{"compound": "K2NiO10P2W", "space_group": "#92", "method": "r²SCAN+U", "calculated band gap Eg [eV]": 3.48}
{"compound": "Ge4In2Sr3", "space_group": "#12", "method": "r2SCAN", "imaginary dielectric function ε2 (interband only) at 0.5 eV": 15, "imaginary dielectric function ε2 (interband only) at 0.75 eV": 9.8, "imaginary dielectric function ε2 (interband only) at 1 eV": 12, "imaginary dielectric function ε2 (interband only) at 1.25 eV": 16, "imaginary dielectric function ε2 (interband only) at 1.5 eV": 17, "imaginary dielectric function ε2 (interband only) at 2 eV": 21}
{"compound": "CEu2I3LiN2", "space_group": "#227", "method": "r2SCAN", "site-projected magnetic moment of Eu [Bohr magnetons]": 6.80}
{"compound": "Hf2Nb3P2", "space_group": "C2/m", "method": "r2SCAN", "Re εr at 633 nm wavelength": 4.0, "ε″(633 nm)": 23}
{"compound": "CuSSeY", "space_group": "#156", "method": "r2SCAN", "average volume of yttrium atoms by Bader partitioning [Å^3]": 14.7, "average volume of copper atoms by Bader partitioning [Å^3]": 14.6, "average volume of selenium atoms by Bader partitioning [Å^3]": 28.1, "average volume of sulfur atoms by Bader partitioning [Å^3]": 29.9}
{"compound": "Ag2TeO4 (silver tellurate)", "space_group": "#12", "method": "r2SCAN", "compression modulus [GPa]": 108}
{"compound": "F6HfZn", "space_group": "#148", "method": "r2SCAN", "electric field gradient Vzz at Zn [×10²¹ V/m²]": -0.26, "η of the EFG at Zn": 0.00, "Zn quadrupolar coupling constant CQ (absolute value) [MHz]": 0.774, "highest Zn NQR frequency [MHz]": 0.232, "electric field gradient Vzz at Hf [×10²¹ V/m²]": -1.32, "η of the EFG at Hf": 0.00}
{"compound": "BiCCaFO4", "space_group": "#54", "method": "HSE06", "calculated band gap Eg [eV]": 4.04}
{"compound": "Al2Cu2Sr", "space_group": "#129", "method": "r2SCAN", "CIELAB lightness L*": 85, "CIELAB red-green coordinate a*": 5, "yellowness (b*)": 4, "C*": 6}
{"compound": "B6VZr2", "space_group": "#191", "method": "r2SCAN", "Zr 4d PDOS at EF (states/eV/Zr atom)": 0.32, "V 3d PDOS at EF (states/eV/V atom)": 0.91, "B 2p PDOS at EF (states/eV/B atom)": 0.062}
{"compound": "CoFe4Ir", "space_group": "#12", "method": "r2SCAN", "average volume of iron atoms by Bader partitioning [Å^3]": 11.0, "average volume of cobalt atoms by Bader partitioning [Å^3]": 11.9, "average volume of iridium atoms by Bader partitioning [Å^3]": 18.0}
{"compound": "CuGa4Mg2Pd", "space_group": "#38", "method": "r2SCAN", "average volume of magnesium atoms by Bader partitioning [Å^3]": 6.4, "average volume of palladium atoms by Bader partitioning [Å^3]": 23.5, "average volume of copper atoms by Bader partitioning [Å^3]": 18.2, "average volume of gallium atoms by Bader partitioning [Å^3]": 19.2}
{"compound": "CeIn5Ir", "space_group": "#123", "method": "r2SCAN", "calculated band gap Eg [eV]": 0.00, "measured": "band gap 0 eV (a metal, no gap)"}
{"compound": "Co7Pt", "space_group": "#225", "method": "r2SCAN", "average volume of cobalt atoms by Bader partitioning [Å^3]": 10.8, "average volume of platinum atoms by Bader partitioning [Å^3]": 16.8}
{"compound": "UCo", "space_group": "I213", "method": "r2SCAN", "number of electrons in occupied 6d states per U atom": 3.0, "barycentre of the filled part of the U 6d band referenced to the Fermi energy [eV]": -3.03, "number of electrons in occupied 5f states per U atom": 3.0, "barycentre of the filled part of the U 5f band referenced to the Fermi energy [eV]": -1.50, "number of electrons in occupied 3d states per Co atom": 7.7, "barycentre of the filled part of the Co 3d band referenced to the Fermi energy [eV]": -2.28}
{"compound": "BaCaCuSb2", "space_group": "#36", "method": "r²SCAN+rVV10", "bare Drude plasma energy [eV]": 2.42, "minimum unscreened plasma energy over polarizations [eV]": 1.61, "energy of the lowest plasmon mode [eV]": 1.28, "width of the transparent region above the plasmon frequency [eV]": 0.00, "percentage of solar radiation absorbed by an opaque slab [%]": 65, "visible light transmittance of a 10 nm film [%]": 49}
{"compound": "CmH2At", "space_group": "#166", "method": "r²SCAN+rVV10", "nearest-neighbour distance d(Cm–H) [Å]": 2.28, "nearest-neighbour bond length d(H–At) [Å]": 3.23}
{"compound": "PbBiO(AsO4)", "space_group": "C2/m", "method": "r2SCAN", "number of electrons in occupied 6s states per Pb atom": 1.9, "DOS-weighted average of E − E_VBM over occupied Pb 6s states [eV]": -5.02, "number of electrons in occupied 6p states per Pb atom": 0.9, "DOS-weighted average of E − E_VBM over occupied Pb 6p states [eV]": -3.02, "number of electrons in occupied 6s states per Bi atom": 1.7, "DOS-weighted average of E − E_VBM over occupied Bi 6s states [eV]": -8.30}
{"compound": "CaCuSb", "space_group": "P63/mmc", "method": "r2SCAN", "reflectivity for light of wavelength 450 nm [%]": 53, "reflectivity for light of wavelength 550 nm [%]": 54, "reflectivity for light of wavelength 633 nm [%]": 54, "reflectivity for light of wavelength 650 nm [%]": 54}
{"compound": "VO2", "space_group": "Pnma", "method": "r²SCAN+U", "CBM effective mass [m0]": 4.30}
{"compound": "Sc2RuGeSi", "space_group": "C2/m", "method": "r2SCAN", "number of electrons in occupied 4p states per Ge atom": 3.2, "barycentre of the filled part of the Ge 4p band referenced to the Fermi energy [eV]": -2.88, "number of electrons in occupied 3p states per Si atom": 2.9, "barycentre of the filled part of the Si 3p band referenced to the Fermi energy [eV]": -3.71}
{"compound": "CrGa4", "space_group": "#229", "method": "r2SCAN", "plasma energy [eV]": 1.48, "√⟨v_F²⟩ [×10⁵ m/s]": 4.36, "ρ·λ [×10⁻¹⁶ Ω m²]": 110}
{"compound": "FeNNa", "space_group": "#14", "method": "r2SCAN", "average volume per atom [Å³/atom]": 14.1}
{"compound": "DyTl", "space_group": "Pm-3m", "method": "r2SCAN", "average volume of dysprosium atoms by Bader partitioning [Å^3]": 19.8, "average volume of thallium atoms by Bader partitioning [Å^3]": 33.5}